First-principles data

Formula & Space group & Case & Theory & Result & measured \\
\hline
TlNiInI6 & P312 & - & r2SCAN+U & theoretical minimum direct energy gap 1.81 eV & - \\
Sc3Zr5Si3P5S32Cl2 & P1, triclinic & - & HSE06 & theoretical minimum direct energy gap 2.74 eV & - \\
NaBa3Sr6Gd3PtTe12 & P1, triclinic & - & HSE06 & theoretical minimum direct energy gap 0.61 eV & - \\
Ag3GaSiO5 & Pna21, orthorhombic & - & r2SCAN & theoretical minimum direct energy gap 0.80 eV & - \\
Li9La2As5 & P63mc, hexagonal & - & HSE06 & theoretical minimum direct energy gap 2.16 eV; theoretical electronic band gap Eg with SOC included 1.44 eV & - \\
Cd5SeS4 & R3m, rhombohedral & - & HSE06 & theoretical minimum direct energy gap 1.71 eV & - \\
ZnAl2B2ON4 & P21, monoclinic & - & r2SCAN & theoretical minimum direct energy gap 2.90 eV & - \\
Mg2Al2O5 & P-1, triclinic & - & r2SCAN & theoretical minimum direct energy gap 5.57 eV & - \\
NaCa6Ni3O12 & R32, rhombohedral & - & r2SCAN & theoretical minimum direct energy gap 0.71 eV & - \\
AuRhGe2S6 & Pc, monoclinic & - & r2SCAN+rVV10 & theoretical minimum direct energy gap 1.43 eV & - \\
In2S3 & R-3, rhombohedral & - & r2SCAN & theoretical minimum direct energy gap 1.14 eV & In2S3 (β, I41/amd): smallest direct gap 2.0 eV (300 K, optical) \\
Ba3IrO6 & R-3, rhombohedral & - & HSE06 & theoretical minimum direct energy gap 1.97 eV; density 6.62 g/cm3; energy relative to competing phases 9 meV/atom & - \\
Sr2SnWO6 & P-1, triclinic & - & r2SCAN & theoretical minimum direct energy gap 2.02 eV & - \\
Na6Cd2O2(O2)3 & P-6m2, hexagonal & - & HSE06 & theoretical minimum direct energy gap 1.83 eV; theoretical electronic band gap Eg with SOC included 1.81 eV & - \\
CaB2O4-IV & - & - & HSE06 & theoretical minimum direct energy gap 8.29 eV & - \\
Ca3Y2P4 & C2/c, monoclinic & - & r2SCAN & theoretical minimum direct energy gap 1.19 eV & - \\
FeScTiO5 & P-1, triclinic & - & r2SCAN+U & theoretical minimum direct energy gap 2.50 eV & - \\
Zn3PoO6 & R3, rhombohedral & - & HSE06 & theoretical minimum direct energy gap 1.63 eV & - \\
As9F & R3, rhombohedral & - & HSE06 & theoretical minimum direct energy gap 2.17 eV & - \\
GaAl3O6 & R3, rhombohedral & - & r2SCAN & theoretical minimum direct energy gap 5.85 eV & GaAl3O6 (alloy, R-3c): band gap 7.88 eV (film, XPS energy-loss onset) \\
AlPO4 & P2, monoclinic & - & r2SCAN & theoretical minimum direct energy gap 3.44 eV & - \\
InAs & - & - & r2SCAN+rVV10 & theoretical minimum direct energy gap 0.13 eV & band gap 0.36 eV (cubic, 300 K) \\
Ca2BN2H & Pnma, orthorhombic & - & HSE06 & theoretical minimum direct energy gap 4.45 eV & - \\
LaV3O6 & C2/m, monoclinic & - & r2SCAN+U & theoretical minimum direct energy gap 1.21 eV & - \\
Ba2Sr3(BO3)3Br & C2221, orthorhombic & - & r2SCAN & theoretical minimum direct energy gap 4.66 eV & - \\
Sr2LaTaO6 & P21, monoclinic & - & SCAN & theoretical minimum direct energy gap 4.77 eV; theoretical electronic band gap Eg with SOC included 4.54 eV & - \\
Cu5AlO3S & Cmc21, orthorhombic & spin polarisation off & r2SCAN+rVV10 & theoretical minimum direct energy gap 0.91 eV & - \\